Computed values

SrHfO3 in Imma (uniaxial strain ∥ [100]: +0.5%) was studied in DFT (PBEsol), where its mean atomic volume equals 13.5 Å³/atom.
When TiCl4 (P21/c) is measured, the volume is 29.62 Å³/atom (150 K, diffraction). Within PET-OMAD-S+D3(BJ) (machine-learned potential), TiCl4 in P2/c is found to have a mean atomic volume of 23.0 Å³/atom.
Cr3Mn3Ni16Si7 in P1 was studied in DFT (PBE), where its mean atomic volume equals 11.7 Å³/atom.
ThCr2Si2-type LaCo2P2 was studied in DFT (PBEsol), where its mean atomic volume equals 15.5 Å³/atom.